C2H2N10Rb2 (P21/c): calculated and measured properties

Volume. Experiment gives 13.02 Å³/atom (100 K, diffraction). Calculations give 12.62 Å³/atom with r2SCAN+rVV10.